Computed values

According to MS0, Al3 Ni2 Pd1(101) [P4/mmm] (11.1 Å thick) has a theoretical VBM–CBM gap of 0.00 eV. At the LDA level, a (110)-oriented film of Al5 Ni1 Rh2 Ru2 (approximately 8 Å thick, with Pt on the outermost Ru sites) shows a theoretical VBM–CBM gap of 0.00 eV. At the HSE12s+SOC level, O4 Ta1 W1(100) [Pmn21] (5.5 Å thick) shows a theoretical VBM–CBM gap of 0.94 eV. According to PBEsol+D3(BJ), the (110) surface of GaAsO4 [C2221] (15.0 Å film) has a theoretical VBM–CBM gap of 3.34 eV. At the HSE06 level, Ge1 N1 Sc4 Sn1 [Cmcm] shows a theoretical VBM–CBM gap of 0.00 eV. At the HSE06 level, a 2D sheet of platinum(IV) sulfide [Pbca] (1 layer thick) shows a theoretical VBM–CBM gap of 3.01 eV. Experimentally, PtS2 (1T layered, P-3m1) has a band gap of 1.03 eV (few layers, film, 3.8 nm, 77 K, STS). According to PBEsol, Bi1 O12 Sc6(10-11) [R-3] (11.9 Å thick) has a theoretical VBM–CBM gap of 0.00 eV. At the HSE06 level, BaSrAg8Zn2 [P-6m2] shows a theoretical VBM–CBM gap of 0.00 eV. According to HSE06, C6 Nb3 Ru4 Ta1 [P1] has a theoretical VBM–CBM gap of 0.00 eV. At the HISS level, Ag2 Ba1 Se2 Si1 Te2(100) [C2] (14.7 Å thick) (remark: doubtful: the cells may differ in a second way, such as a distortion that only some of them made, so their differences needn't come from the stated change) shows a theoretical VBM–CBM gap of 2.18 eV. According to r2SCAN+D3(BJ)+SOC, the (100) surface of SrCaSb [I4/mmm] (4.8 Å film) has a theoretical VBM–CBM gap of 0.41 eV. At the HISS+SOC level, Ta2Nb2Se3S3 [Pm] shows a theoretical VBM–CBM gap of 0.00 eV.